Computed values

[hybrid DFT (HSE06)] AlSb (#216), Nb_Al, substituted fraction x = 1/16: calculated largest energy gap near the Fermi level = 1.531 eV, calculated E_gap (HOMO-LUMO) = 1.531 eV, cell spin magnetic moment = 2 μB, maximum site-projected spin moment = 1.545 μB; vs experimental value: undoped AlSb (F-43m): band gap 1.63 eV (300 K, bulk)
[optB86b-vdW] In₂Ga₂SnO₈ (#2), Pb_In, substituted fraction x = 1/4 (remark: doubtful): calculated largest energy gap near the Fermi level = 0.800 eV
[DFT (PBEsol)] K₂Al₂O₃F₂ (#12), Ga_Al, dopant: Ga, 12.5%: calculated largest energy gap near the Fermi level = 3.973 eV, calculated E_gap (HOMO-LUMO) = 3.973 eV
[hybrid DFT (HSE06)] Na₃AlAs₂ (#72), V_Al⁰, 48-atom host supercell: calculated largest energy gap near the Fermi level = 0.461 eV, calculated E_gap (HOMO-LUMO) = 0.461 eV, cell spin magnetic moment = 3 μB, maximum site-projected spin moment = 0.347 μB
[HSE12] ZrTeSe₄ (#12): calculated largest energy gap near the Fermi level = 1.105 eV, calculated E_gap (HOMO-LUMO) = 1.105 eV
[DFT (r2SCAN)] double perovskite Sr₂GdNbO₆, Y_Sr, dopant: Y, 12.5%: calculated largest energy gap near the Fermi level = 3.563 eV, calculated E_gap (HOMO-LUMO) = 0.000 eV
[hybrid DFT (HSE06)] cubic In₂Ge₂O₇, P_O (2-fold site), substituted fraction x = 1/28: calculated largest energy gap near the Fermi level = 0.415 eV, cell spin magnetic moment = 1 μB, maximum site-projected spin moment = 0.306 μB; vs experimental value: undoped In2Ge2O7 (C2/m): band gap 4.43 eV
[hybrid DFT (HSE06)] trigonal GeSb₄Te₇, W_Sb (site 2 of 2), substituted fraction x = 1/16: calculated largest energy gap near the Fermi level = 0.485 eV, calculated E_gap (HOMO-LUMO) = 0.485 eV, cell spin magnetic moment = 3 μB, maximum site-projected spin moment = 2.108 μB; vs experimental value: GeSb4Te7 (amorphous): optical gap 0.5 eV (film, optical transmission)
[DD-RSH-CAM] zinc-blende ZnSe, Mn_Zn, substituted fraction x = 1/16: calculated largest energy gap near the Fermi level = 2.883 eV, calculated E_gap (HOMO-LUMO) = 2.883 eV, cell spin magnetic moment = 5 μB, maximum site-projected spin moment = 4.629 μB; vs experimental value: ZnSe (F-43m): band gap 2.7 eV (p-type)
[DFT (PBEsol)] Cu₃P₂O₈ (#146), Si_P (site 2 of 2), substituted fraction x = 1/4 (remark: not the ground state): calculated largest energy gap near the Fermi level = 2.509 eV, calculated E_gap (HOMO-LUMO) = 0.000 eV
[HISS] KAgCl₃ (#15): calculated largest energy gap near the Fermi level = 3.659 eV, calculated E_gap (HOMO-LUMO) = 0.000 eV
[r2SCAN+D3(BJ)] ordered Cd₀.₃₇₅Zn₀.₆₂₅Se (#25), Hᵢ⁰, 32-atom host supercell: calculated largest energy gap near the Fermi level = 0.429 eV, calculated E_gap (HOMO-LUMO) = 0.429 eV
[DFT (r2SCAN)] MgBi₄O₈ (#1): calculated largest energy gap near the Fermi level = 1.266 eV, calculated E_gap (HOMO-LUMO) = 1.055 eV
[HSE06+SOC] Rb₂FeI₄ (#4), V_Rb⁰ (7-fold site), 28-atom host supercell (remark: doubtful): calculated largest energy gap near the Fermi level = 1.680 eV
[M08-SO] MgZn2O3 (I4/mmm), Hg substituting for Zn, 1 in 10: calculated largest energy gap near the Fermi level = 5.582 eV, calculated E_gap (HOMO-LUMO) = 5.582 eV; vs experimental value: MgZn2O3 (alloy, P63mc): band gap 3.99 eV (film, optical transmission)
[DD-r2SCANH] GeO₂ (#82): calculated largest energy gap near the Fermi level = 8.378 eV, calculated E_gap (HOMO-LUMO) = 8.378 eV; vs experimental value: GeO2 (rutile, P42/mnm): band gap 4.68 eV